{"compound": "In₂P₂Sr", "space_group": "P6₃/mmc, No. 194", "system": "-1.5% axial strain in the [0001] direction", "method": "MACE-MPA-0 (machine-learned potential)", "average volume per atom [Å3/atom]": 27, "experiment": "unstrained In2P2Sr (P63/mmc): volume = 25.86 Å³/atom (90 K, diffraction)"}
{"compound": "HfO₄Zr", "space_group": "Cmmm, No. 65", "method": "DFT-PBE", "E − E(R3̄m) [meV atom⁻¹]": -32.92}
{"compound": "NiPtS₂", "space_group": "Pmmm, No. 47", "system": "(001) in-plane biaxial strain of -1.5%", "method": "DFT-PBE", "average volume per atom [Å3/atom]": 17}
{"compound": "B₄InN₅", "space_group": "R3m, No. 160", "method": "DFT (LDA)", "remark": "doubtful: it includes the strain energy of another functional's geometry", "heat of formation [eV atom⁻¹]": -0.8}
{"compound": "AsCuSe₂", "space_group": "I4̄2d, No. 122", "method": "DFT (r2SCAN)", "calculated Eg^dir [eV]": 0.520}
{"compound": "Al₂GaNP₂", "space_group": "P3m1, No. 156", "system": "at 1.5 GPa", "method": "PET-OMAD-S+D3(BJ) (machine-learned potential)", "lowest ω_opt(Γ) (< 0 if imaginary) [1/cm]": 75.51}
{"compound": "Al₃As₅Ga₂", "space_group": "R3m, No. 160", "method": "DFT (LDA)", "remark": "doubtful: it includes the strain energy of another functional's geometry", "heat of formation [eV atom⁻¹]": -0.4}
{"compound": "Br₆Cs₂HfV", "space_group": "P3̄m1, No. 164", "method": "DFT-PBEsol", "average DOS within approximately ±0.2 eV of the Fermi level [states/eV per atom]": 0.371, "spin polarization P close to the Fermi level [%]": -78.35, "largest on-site spin moment [μB]": 1.685}
{"compound": "h-BN", "system": "-2% axial strain in the [11̄00] direction", "method": "rev-vdW-DF2", "energy relative to the unstrained structure [meV atom⁻¹]": 9.736, "axial stress under uniaxial loading (tensile positive) [GPa]": -17.31}
{"compound": "Mn₂O₄Sr", "space_group": "Pnma, No. 62", "method": "DFT (r2SCAN)", "total magnetic moment per atom [μB per atom]": 1.1}
{"compound": "NbSn2SSe5", "system": "sheet", "method": "DFT (r2SCAN)", "average DOS within approximately ±0.2 eV of the Fermi level [states/eV per atom]": 0.204}
{"compound": "LaO₃Y", "space_group": "P3m1, No. 156", "system": "(101̄0) in-plane biaxial strain of -1.5%", "method": "LDA (VWN)", "calculated Eg^dir [eV]": 4.260}
{"compound": "GePdPtSi", "space_group": "Pm, No. 6", "method": "PW91", "remark": "doubtful: it includes the strain energy of another functional's geometry", "heat of formation [eV atom⁻¹]": -0.5}
{"compound": "CGa₂S", "space_group": "P3m1, No. 156", "method": "DFT-PBE", "electron band mass [m_0]": 0.15}
{"compound": "Ni", "space_group": "P6/mmm, No. 191", "method": "DFT (r2SCAN)", "average DOS within approximately ±0.2 eV of the Fermi level [states/eV per atom]": 1.402, "average electron speed at the Fermi level [10⁵ m/s]": 2.021, "spin polarization P close to the Fermi level [%]": -79.36, "largest on-site spin moment [μB]": 0.714, "experiment": "Ni (fcc, Fm-3m): ordered moment = 0.6 μB (for Ni, 0 K, neutron diffraction)"}
{"compound": "HfO₆Sr₂Zr", "space_group": "P4mm, No. 99", "method": "vdW-DF-C09", "remark": "doubtful: it includes the strain energy of another functional's geometry", "heat of formation [eV atom⁻¹]": -3.7}